DFT (LDA) run on tetragonal MnRu2Al [I4/mmm, #139], -3% isotropic strain within the (001) plane finished: near-Fermi-level density of states (DOS, window half-width ≈ 0.4 eV) = 0.535 states/eV per atom, maximum local spin moment = 2.295 μ_B
r2SCAN+rVV10 run on cubic BP finished: computed direct band gap = 3.603 eV; vs experiment: BP (F-43m): smallest direct gap 4.25 eV (film, photo- and electroreflectance)